TiNb2WN4 (space group P3m1)
functional: rev-vdW-DF2
atomic volume: 10.4 Å^3/atom

cubic Cd1 Se1 (space group Fm$\bar{3}$m), -2.4% equibiaxial strain in (110)
functional: HSE06 hybrid DFT
atomic volume: 22.4 Å^3/atom
experiment: unstrained Cd1 Se1 (P63mc): volume 28.05 Å³/atom (diffraction)

cubic Au1 Cd1 Cu1 Zn1 (space group F$\bar{4}$3m)
functional: PET-OMat-S (machine-learned potential)
atomic volume: 16.2 Å^3/atom

HfS (space group F-43m)
functional: DFT (PBEsol)
atomic volume: 22.1 Å^3/atom

Ni2Cu3 (space group P-3m1)
functional: r2SCAN+rVV10
atomic volume: 12.2 Å^3/atom

SiGe (space group R3), at 7.5 GPa
functional: BLYP
atomic volume: 19.5 Å^3/atom

cubic Pt1 Zr3 (space group Pm$\bar{3}$n)
functional: MS2
atomic volume: 19.8 Å^3/atom

rhombohedral Hg2 Se4 Te1 Zn3 (space group R3m), under 4 GPa
functional: Stillinger-Weber (force field)
atomic volume: 24.6 Å^3/atom